Calculated properties

HSE06 predicts that fluorite-type BaBr2 has an atomic volume of 38 A^3/atom. When BaBr2 (Pnma) is measured, the volume is 33.90 Å³/atom (diffraction). LDA predicts that Ni5SiAs (P4/mmm) (+0.5% [001] uniaxial strain) has a mean density of states in a window of roughly ±0.2 eV centred on E_F of 0.566 states/eV per atom. r2SCAN gives Nb5Ni intermetallic (Cmmm) (at a pressure of 10 GPa) a computed band gap of 0.0 eV. HSE06 predicts that Pb4Cd2Se5Te (P-3m1) (remark: without LO-TO splitting) has a highest Γ-point phonon frequency of 156 cm⁻¹. r2SCAN+D3(BJ) gives Ca4MgCdPd4 intermetallic (C2/m) an atomic volume of 22 A^3/atom. HSE06 predicts that La2YO3 (lanthanum yttrium oxide) (P-3m1) (+2.4% (0001) biaxial strain) has a computed band gap of 0.0 eV. OFR2 predicts that Pb2CuZnO4 (lead copper zinc oxide) (P4/mmm) has a mean density of states in a window of roughly ±0.2 eV centred on E_F of 0.106 states/eV per atom. Stillinger-Weber (force field) predicts that CdZn3Se3Te (Cm) has an atomic volume of 25 A^3/atom. r2SCAN predicts that NbRh2Pd (P4/mmm) has a mean density of states in a window of roughly ±0.2 eV centred on E_F of 0.742 states/eV per atom, an average v_F of 3.492 10⁵ m/s, an isotropically averaged Drude plasma energy of 4.775 eV, a ħω_p,ab of 4.864 eV, a ħω_p,c of 4.591 eV and a directionally averaged resistivity–mean free path product of 9.914 10⁻¹⁶ Ω m². HSE06 predicts that Y2Ga2AlN5 (yttrium gallium aluminum nitride) (R-3m) has an atomic volume of 11 A^3/atom. r2SCAN predicts that Al3InSnO8 (aluminum indium tin oxide) (Cm) has an atomic volume of 12 A^3/atom. r2SCAN predicts that W2MoPt (P4/mmm) has a C13 of 261.9 GPa, a C33 of 394.3 GPa, a C44 of 185.2 GPa, a ν (Hill average) of 0.324, an aggregate compressional wave velocity V_P of 5.172 km/s and an aggregate shear-wave velocity V_S of 2.641 km/s. B3PW91 gives In4AlP5 (indium aluminum phosphide) (I-4m2) a computed min. direct gap of 2.115 eV. Experimentally, Al0.2In0.8P (P63mc) has a band gap of 1.8 eV (nanostructure, 300 K, broad cathodoluminescence peak assigned to the shell). rVV10 predicts that MgCN2 (R-3m) has a formation energy from the elements of -0.8 eV atom⁻¹. Experiment gives MgCN2 (R-3m) a formation enthalpy of -61 kcal/mol (298 K). HSE06 predicts that Na2HgSiS2Se2 (Fmm2) has a computed min. direct gap of 2.189 eV. SevenNet-l3i5 (machine-learned potential) gives Ga2Al3P3Sb2 (R3m) a C44 of 27.37 GPa, a ν (Hill average) of 0.294, an empirical Vickers hardness estimate of 4.587 GPa, an aggregate compressional wave velocity V_P of 5.208 km/s, an aggregate shear-wave velocity V_S of 2.816 km/s and a Debye temperature derived from elastic moduli of 323.8 K. r2SCAN+D3(BJ)-ATM predicts that YLuNb2O8 (yttrium lutetium niobium oxide) (Cm) has an electron effective mass of 1.22 m_0. HSE06 gives Pb2Zn3S2Se3 (R3m) an electron effective mass of 0.68 m_0. LDA gives Ag2HgSnS3Se (Cm) an atomic volume of 24 A^3/atom. N12 gives Ru (+3% [0001] uniaxial strain) an atomic volume of 14 A^3/atom. In experiments on unstrained Ru (P63/mmc), the volume is 13.57 Å³/atom (diffraction). LDA predicts that Pb2CdSnSe4 (P2/m) has a formation energy from the elements of -0.5 eV atom⁻¹. PBEsol gives Nb2Mo4IrAl intermetallic (Pm) (remark: doubtful) a λ_ep of 1.275 and an electron mean free path λ (300 K) of 1.008 nm. r2SCAN gives MgZnS2 (magnesium zinc sulfide) (P3m1) (at a pressure of 2 GPa) an atomic volume of 20 A^3/atom. OFR2 predicts that Pb3S2Se (Immm) (remark: doubtful) has a directional harmonic mean hole mass ⟨1/m_h*⟩⁻¹ of 0.127 m_0. HSE06 gives Pb3Zn2S2Se3 (R3m) (on the lattice of Pb3Sn2S2Se3) a computed band gap of 0.9 eV. r2SCAN predicts that BeCdSe2 (beryllium cadmium selenide) (Pna2_1) has an electron effective mass of 0.19 m_0. r2SCAN gives Cd2SSe (R3m) (-3% (0001) biaxial strain) a length of lattice vector a of 4.120 Å, a lattice constant c of 21.41 Å, a volumetric mass density of 5.315 g/cm^3, an average nearest-neighbour interatomic distance of 2.552 Å, a shortest S–neighbor distance in the first coordination shell of 2.528 Å and a longest S–X distance (X = first-shell neighbor) of 2.542 Å. r2SCAN gives CaCdVO4 (calcium cadmium vanadium oxide) (Cm) a formation energy from the elements of -2.3 eV atom⁻¹. PBEsol gives Hf3ZrN4 (hafnium zirconium nitride) (Pmmm) a Debye temperature derived from elastic moduli of 541.1 K. r2SCAN+D3(BJ) gives ZrMo3S6Te2 (P3m1) a minimum optical phonon frequency ω_min at the Γ point (imaginary modes negative) of 15.34 cm⁻¹. r2SCAN predicts that Ta4PdPt5 intermetallic (Amm2) has a mean interatomic distance between platinum and its 12 nearest neighbouring atoms of 2.836 Å. PET-OMAD-S (machine-learned potential) predicts that SrCaLi2P2 (strontium calcium lithium phosphide) (P-3m1) has an isotropic shear modulus μ (Hill approximation) of 36.73 GPa, a Young's modulus (Voigt–Reuss–Hill average) of 87.45 GPa, a C11 of 106.4 GPa, a C12 of 22.61 GPa, a C13 of 27.68 GPa and a C33 of 64.38 GPa.